Simulation summary

When FeC2N4H2 (Pnnm) is measured, the volume is 10.84 Å³/atom (293 K, diffraction). Within r2SCAN meta-GGA, FeC₂N₄H₂ [Pnnm] is found to have a mean atomic volume of 11 Å3/atom.
Within DFT (PBE), Sn₄Ir₄Sr₃ [I4̄3m] is found to have a mean atomic volume of 25 Å3/atom.
Within r2SCAN meta-GGA, ZnIr₂La₂ [C2/c] is found to have a mean atomic volume of 22 Å3/atom.
Within r2SCAN+U, AlMoO4 [P-1] is found to have a mean atomic volume of 10 Å3/atom.
BaAuGe3 [I4mm] was studied in DFT (PBE), where its mean atomic volume equals 23 Å3/atom.
ordered C₃OBr₂Cl [P2₁/c] was studied in r2SCAN+D4, where its mean atomic volume equals 20 Å3/atom.
TiFe2Co4Si [R-3m] was studied in r2SCAN meta-GGA, where its mean atomic volume equals 12 Å3/atom.
Within r2SCAN+U, K2CuFeF6 [Fm-3m] is found to have a mean atomic volume of 14 Å3/atom.
Within r2SCAN meta-GGA, CaFe2Se4 [Cmmm] is found to have a mean atomic volume of 26 Å3/atom.
Within r2SCAN meta-GGA, Al₃TlTe₅ [Cc] is found to have a mean atomic volume of 36 Å3/atom.
Within DFT (PBE), RbAu2 [Fd-3m] is found to have a mean atomic volume of 25 Å3/atom.
Lu₃O₄Cl [Cmcm] was studied in r2SCAN meta-GGA, where its mean atomic volume equals 14 Å3/atom.
Experiment gives LiI (Fm-3m) a volume of 27.00 Å³/atom (diffraction). Within r2SCAN+rVV10, lithium iodide [P6₃/mmc] is found to have a mean atomic volume of 29 Å3/atom.
Within r2SCAN meta-GGA, ordered Ba₀.₅Sr₀.₅ThO₃ [R3] is found to have a mean atomic volume of 18 Å3/atom.
Experimentally, LiAlO2 (P41212) has a volume of 10.52 Å³/atom (diffraction). Within HSE06 hybrid DFT, orthorhombic β-lithium aluminate is found to have a mean atomic volume of 10 Å3/atom.
SiH₂Se [P2₁/c] was studied in r2SCAN+D4, where its mean atomic volume equals 16 Å3/atom.
Ru₃Lu₂Si [R3̄m] was studied in r2SCAN meta-GGA, where its mean atomic volume equals 17 Å3/atom.
In experiments on Rb2PtI6 (Fm-3m), the volume is 39.20 Å³/atom (diffraction). Within r2SCAN+rVV10, vacancy-ordered double perovskite rubidium hexaiodoplatinate is found to have a mean atomic volume of 39 Å3/atom.
Within DFT (PBE), NiCo₃Fe₂Mn₂ [P4/mmm] is found to have a mean atomic volume of 12 Å3/atom.
When MoN (P63mc) is measured, the volume is 10.01 Å³/atom (diffraction). Within DFT (PBEsol), molybdenum mononitride [Pnma] is found to have a mean atomic volume of 10 Å3/atom.
BiBa₂O₃I [R3̄] was studied in r2SCAN+rVV10, where its mean atomic volume equals 27 Å3/atom.
MnSrN [P4₂/mmc] was studied in r2SCAN meta-GGA, where its mean atomic volume equals 19 Å3/atom.
Within HSE06 hybrid DFT, PdMnF₄ [Cmmm] is found to have a mean atomic volume of 14 Å3/atom.
In experiments on CuS (P63/mmc), the volume is 17.01 Å³/atom (diffraction). copper(II) sulfide [Fd3̄m] was studied in DFT (PBE), where its mean atomic volume equals 14 Å3/atom.
Within DFT (PBE), chromium(III) fluoride [P6₃/mmc] is found to have a mean atomic volume of 16 Å3/atom.
In the lab, Ga2O3 (C2/m) shows a volume of 10.44 Å³/atom (273 K, diffraction). Within DFT (PBE), Ga2O3 [Pnma] (no spin) is found to have a mean atomic volume of 10 Å3/atom.
In the lab, CrCl2 (Pnnm) shows a volume of 22.88 Å³/atom (diffraction). Within r2SCAN+rVV10, chromium(II) chloride [Pnnm] is found to have a mean atomic volume of 22 Å3/atom.
Within r2SCAN+D4, H2PO2Cl [P1] is found to have a mean atomic volume of 15 Å3/atom.
Within r2SCAN meta-GGA, Mn₂NaN₃ [Cmc2₁] is found to have a mean atomic volume of 12 Å3/atom.
In experiments on NaAgC2N2 (C2/c), the volume is 17.61 Å³/atom (diffraction). NaAgC₂N₂ [C2/c] was studied in r2SCAN meta-GGA, where its mean atomic volume equals 17 Å3/atom.
Within r2SCAN meta-GGA, Na2PuF6 [P-3] is found to have a mean atomic volume of 12 Å3/atom.
Co₂Ta₃Si₂B [Cmcm] was studied in DFT (PBE), where its mean atomic volume equals 13 Å3/atom.